crystal  symmetry  system  method  remark  result  experiment
Ga₂Fe₂Ge  #164  -  DFT (PBEsol)  not the ground state  magnetic moment per atom 0.52 μB per atom  -
RhAlF₆  #148  -  DFT (PBEsol)  -  εs 5.3  -
InLa₂BaN  #123  -  DFT (PBEsol)  -  bulk elastic modulus 57 GPa  -
Pd₅Ge  #12  -  DFT (r2SCAN)  -  density of states within about 0.2 eV of the Fermi energy 0.555 states/eV per atom  -
ScNa₂O₆Br  #148  fixed Na₂ScO₆I cell  MS2  -  theoretical min. direct gap 1.182 eV  -
AlIn₃Te₆  #146  -  DFT (LDA)  -  lowest optical-branch frequency at the BZ center (negative for an imaginary mode) 36.00 1/cm  -
Y3Au2In  P4/mmm  -  PET-OMat-S (machine-learned potential)  -  lowest optical-branch frequency at the BZ center (negative for an imaginary mode) 43.76 1/cm  -
BiCoSe  #31  -  WC  doubtful: it includes the strain energy of another functional's geometry  ΔHf -0.24 eV atom⁻¹  -
Li₄Rb₄Te₃Se  #107  -  DFT (r2SCAN)  doubtful  harmonic mean of the directional hole effective masses 0.877 m_0  -
In₆P₃AsSb₂  #156  uniaxially strained by -1% along [1-100]  HISS  -  theoretical bandgap energy 0.32 eV  -
RuW₂Ta  #6  -  PET-OMAD-S (machine-learned potential)  -  shear modulus (VRH average) 100.4 GPa; Young's modulus (Voigt–Reuss–Hill average) 268.4 GPa; Poisson's ratio from the Hill-averaged bulk and shear moduli 0.337; vL (polycrystal) 4.853 km s⁻¹; transverse elastic wave velocity in the polycrystal 2.409 km s⁻¹; elastic Debye temperature θD 322.2 K  -
PtPN  #198  -  rSCAN  doubtful: it includes the strain energy of another functional's geometry  formation energy referenced to the Pa-3 phases of PtN₂ and PtP₂ -155.7 meV per atom  -
PbCs₂Cl₂At₂  #139  uniaxially strained by -1% along [110]  DFT (PBEsol)  without LO-TO splitting  maximum zone-center phonon frequency (no LO-TO splitting) 136 1/cm  -
GaScNa₂S₄  #82  -  DFT (PBEsol)  doubtful: two programs disagree under PBEsol  transverse elastic wave velocity in the polycrystal 1.518 km s⁻¹; elastic Debye temperature θD 176.8 K  -
Cu₂LaCaAs₂  #164  -  DFT (PBEsol)  -  bulk elastic modulus 81 GPa  -
CsKPdICl3  Pm  -  hybrid DFT (HSE06)  -  density 3.274 g/cc; mean nearest-neighbour distance 2.675 angstrom; cell parameter a 7.320 angstrom; lattice constant b 4.505 angstrom; c 7.930 angstrom; conventional unit cell angle β 97.13 degrees  -
AuRb₂As  #63  -  hybrid DFT (HSE06)  -  theoretical min. direct gap 1.565 eV; harmonic mean of the directional hole effective masses 1.395 m_0; shear modulus (VRH average) 7.54 GPa; Young's modulus (Voigt–Reuss–Hill average) 19.89 GPa; Poisson's ratio from the Hill-averaged bulk and shear moduli 0.320; vL (polycrystal) 2.282 km s⁻¹  -
Ag₃Pd₅  #65  uniaxially strained by +0.8% along [010]  EAM (force field)  without LO-TO splitting  maximum zone-center phonon frequency (no LO-TO splitting) 202 1/cm  -
Pd4PtAg4  I4/mmm  -  HISS  -  average volume per atom 16.0 Å3/atom  -
SiSSe  #46  -  HSE06+D3(BJ)  -  theoretical bandgap energy 3.24 eV  -
RuMoHf₂  #123  -  DFT (r2SCAN)  -  ρ(300 K) 11.4 μΩ·cm  -
VAu3Cu2  P4/mmm  on the lattice of VPd3Cu2  DFT (r2SCAN)  -  theoretical bandgap energy 0.00 eV  -
Cu₂SrO₃  #59  -  DFT (PBEsol)  without LO-TO splitting  maximum zone-center phonon frequency (no LO-TO splitting) 620 1/cm  -
VYOSe₂  #12  under 10 GPa  MS0  -  density of states within about 0.2 eV of the Fermi energy 0.046 states/eV per atom; near-EF spin polarization 72.33 %; maximum site-projected spin moment 1.872 Bohr magnetons  -
ZrPtIn  P-62m  -  SOGGA  -  theoretical bandgap energy 0.00 eV  -
Be2Mg2OTe3  P-4m2  -  DFT (r2SCAN)  -  harmonic mean of the directional hole effective masses 0.480 m_0  -
MoPtNi2  I4/mmm  -  DFT (PBEsol)  -  vL (polycrystal) 5.552 km s⁻¹; transverse elastic wave velocity in the polycrystal 2.815 km s⁻¹; elastic Debye temperature θD 402.6 K  -
Ga₅N₂As₃  #160  under 12 GPa  SOGGA  -  lowest optical-branch frequency at the BZ center (negative for an imaginary mode) 23.56 1/cm  -
CdMg₃Se₂Te₂  #160  -  DFT (r2SCAN)  -  electron band mass 0.19 m_0  -
TlAsF6  R-3  -1.5% biaxial strain in the (11-20) plane  hybrid DFT (HSE06)  -  theoretical min. direct gap 6.238 eV  -
Ru2Al3  I4/mmm  +2% uniaxial strain along [100]  hybrid DFT (HSE06)  -  lowest optical-branch frequency at the BZ center (negative for an imaginary mode) 145.5 1/cm  -
tetragonal SiS2  I-42d  +1.5% uniaxial strain along [110]  HSE12s  -  average volume per atom 22.4 Å3/atom  unstrained SiS2 (I-42d): volume = 21.34 Å³/atom (diffraction)